Computed values

With r²SCAN0, we obtain for rutile-type manganese difluoride a computed least direct gap of 6.11 eV. Measurements on it find a band gap of 9.0 eV (rutile).
With RPBE, we obtain for wurtzite AlN [P63mc] a computed least direct gap of 3.91 eV. As measured, it has a band gap of 6.02 eV (298 K, direct).
With G0W0@r²SCAN, we obtain for K$_2$S (dipotassium sulfide) [Fm$\bar{3}$m, No. 225] (geometry: r2SCAN-rVV10) a computed least direct gap of 4.57 eV.
With RPBE, we obtain for Rb$_3$Nb$_2$AsSe$_{11}$ [Cc, No. 9] a computed least direct gap of 1.34 eV.
With r²SCAN0, we obtain for ThOTe (thorium oxide telluride) [P4/nmm, No. 129] (single point on the r2SCAN geometry) (remark: it relaxed far from the starting structure) a computed least direct gap of 2.35 eV. Experimentally, ThOTe (P4/nmm) has an optical gap of 1.45 eV (at an unstated temperature, by optical absorption, on a single crystal).
With PBE+D3, we obtain for KLuW2O8 [C2/c] a computed least direct gap of 3.58 eV.
Calculations on BaCu$_2$GeS$_4$ [P3$_1$21, No. 152] with B3LYP yield a computed least direct gap of 2.52 eV. When BaCu2GeS4 (P3121) is measured, the band gap is 2.47 eV (powder).
With LC-ωPBE, we obtain for orthorhombic gadolinium scandium oxide (single point on the r2SCAN geometry) a computed least direct gap of 11.69 eV.
Calculations on monoclinic gallia with r²SCAN0 yield a computed least direct gap of 5.58 eV. Measurements on it find a smallest direct gap of 4.9 eV (β, ARPES).
With an optimally tuned hybrid with spin-orbit coupling, we obtain for CsCl-type CsBr [Pm-3m] (on the r2SCAN+rVV10 structure) a computed least direct gap of 7.41 eV. In experiments on it, the band gap is 7.3 eV.
With r²SCAN+D4, we obtain for cotunnite-type strontium dihydride [Pnma, No. 62] a computed least direct gap of 4.36 eV.
With G0W0@r²SCAN, plus r²SCAN's shift by spin-orbit coupling, we obtain for calcite-type gallium orthoborate (single point on the r2SCAN geometry) a computed least direct gap of 7.27 eV.
Calculations on zincblende boron monophosphide (single point on the r2SCAN geometry) with HSE06 with spin-orbit coupling yield a computed least direct gap of 4.29 eV. In the lab, BP (F-43m) shows a smallest direct gap of 4.25 eV (film, photo- and electroreflectance).
With r²SCANh, we obtain for zircon (ZrSiO$_4$) (single point on the r2SCAN geometry) a computed least direct gap of 6.43 eV.
Calculations on Na$_2$Ga$_2$GeS$_6$ [Fdd2, No. 43] (single point on the r2SCAN geometry) with an optimally tuned hybrid with spin-orbit coupling yield a computed least direct gap of 4.73 eV. Experiment gives Na2Ga2GeS6 (Fdd2) a band gap of 3.1 eV.
With RPBE, we obtain for PbCu$_2$O$_2$ [C2/c, No. 15] a computed least direct gap of 0.91 eV. Experiment gives it a band gap of 1.7 eV (powder, optical measurement).
With r²SCANh, we obtain for BaGa2Si2O8 [C2/c] a computed least direct gap of 5.77 eV.
With HSEsol, we obtain for Ba$_2$TbNbO$_6$ [I4/m, No. 87] (remark: 4f levels left out) a computed least direct gap of 4.67 eV.
With MS2, we obtain for BaMnF$_4$ (barium manganese tetrafluoride) [Cmc2$_1$, No. 36] a computed least direct gap of 2.90 eV.
With HSE06, corrected for spin-orbit coupling, we obtain for LiIO$_3$ (lithium iodate) [P6$_3$, No. 173] a computed least direct gap of 5.38 eV.
With r²SCAN0, we obtain for K$_2$O$_2$ (dipotassium peroxide) [Cmce, No. 64] a computed least direct gap of 5.18 eV.
Calculations on CdP4 [P21/c] with r²SCAN0 yield a computed least direct gap of 1.96 eV. As measured, it has a band gap of 0.91 eV.
Calculations on K$_4$Nb$_2$S$_{11}$ [Pca2$_1$, No. 29] (geometry: r2SCAN-rVV10) with HSE06 with spin-orbit coupling yield a computed least direct gap of 2.28 eV.
With HSEsol, we obtain for Cd$_4$As$_2$Br$_3$ [Pa$\bar{3}$, No. 205] a computed least direct gap of 1.81 eV.